Computed values

Q: What does HSE06@PBE give for a two-dimensional crystal of monoclinic ordered GeS0.5Se0.5 (P21/m) (3 layers)?
A: The theoretical electronic band gap is 1.56 eV.
Measurements on bulk GeS0.5Se0.5 (alloy, Pnma) find a band gap of 1.28 eV (optical absorption).

Q: What does DFT-PBEsol give for RuRh (C2)?
A: The theoretical electronic band gap is 0.00 eV.

Q: What does RPBE give for a (0 0 1) slab of monoclinic IrCo (C2/m) (8.6 Å film)?
A: The theoretical electronic band gap is 0.00 eV.

Q: What does DFT (LDA) give for trigonal Cs4WSeO6 (P3)?
A: The theoretical electronic band gap is 2.23 eV.

Task: estimate the DFT-PBEsol result for a (11-20) slab of trigonal InBSb2 (P3m1) (4.0 Å film).
Answer: theoretical electronic band gap 0.64 eV

Task: estimate the DFT (LDA) result for a two-dimensional crystal of monoclinic SnPtS2Se2 (C2/m) (2 layers).
Answer: theoretical electronic band gap 0.47 eV

Task: estimate the HSE06@PBE result for monoclinic BiSbS3 (Cm).
Answer: theoretical electronic band gap 1.51 eV

Q: What does DFT-HSE06 give for the (11-20) surface of Mg3ZnO4 (R-3m) (7.5 Å film)?
A: The theoretical electronic band gap is 2.81 eV.

Task: estimate the WC result for a (1 0 0) slab of orthorhombic Ba2CdAs2 (Cmc21) (6.8 Å film).
Answer: theoretical electronic band gap 0.65 eV

Task: estimate the GW (G0W0 from PBE) result for hexagonal barium chloride.
Answer: theoretical electronic band gap 6.73 eV

Q: What does WC give for In3NAs2 (Imm2)?
A: The theoretical electronic band gap is 0.00 eV.

Q: What does DFT (LDA) give for a (11-20) slab of rhombohedral TiMoC2 (R-3m) (9.1 Å film)?
A: The theoretical electronic band gap is 0.00 eV.

Q: What does DFT-PBEsol give for orthorhombic ordered MoAs0.5P0.5 (Pmn21)?
A: The theoretical electronic band gap is 0.00 eV.

Task: estimate the DFT-HSE06 result for a (0 0 1) slab of epsilon-iron monosilicide (8.8 Å film).
Answer: theoretical electronic band gap 0.00 eV
Experimentally, bulk FeSi (ε, B20, P213) has a band gap of 0.06 eV.

Q: What does LDA (VWN) give for 3R-molybdenum disulphide?
A: The theoretical electronic band gap is 0.69 eV.

Task: estimate the PBE0@PBE result for a two-dimensional crystal of monoclinic Hf3S4Se2 (C2/m) (2 layers).
Answer: theoretical electronic band gap 2.17 eV

Task: estimate the DFT-PBE result for a (0 0 1) slab of monoclinic hafnium diselenide (HfSe2) (P21/c) (16.2 Å film).
Answer: theoretical electronic band gap 0.90 eV
Experimentally, bulk HfSe2 (P-3m1) has a band gap of 1.13 eV.

Q: What does HSE06@PBE give for monoclinic ordered In0.5Al0.125Ga0.375N (Pm)?
A: The theoretical electronic band gap is 1.43 eV.

Task: estimate the HSE06@PBE result for a (1 1 0) slab of tetragonal ordered Ge0.5Si0.5O2 (I41md) (6.5 Å film).
Answer: theoretical electronic band gap 4.62 eV

Task: estimate the DFT (LDA) result for rhombohedral MoSTe (R3m).
Answer: theoretical electronic band gap 0.33 eV

Task: estimate the DFT-r2SCAN result for Zr4Al2SbP (Pm).
Answer: theoretical electronic band gap 0.00 eV

Task: estimate the HSE06@PBE result for BaSrHfZrO6 (I-4).
Answer: theoretical electronic band gap 5.46 eV

Task: estimate the r2SCAN+rVV10 result for a (1 1 0) slab of cubic LiRh2As (Fm-3m) (10.3 Å film).
Answer: theoretical electronic band gap 0.00 eV

Q: What does DFT-r2SCAN give for a (0 0 1) slab of rock salt magnesium oxide (17.0 Å film)?
A: The theoretical electronic band gap is 4.28 eV.
Experiment gives bulk MgO (Fm-3m) a band gap of 7.8 eV (direct).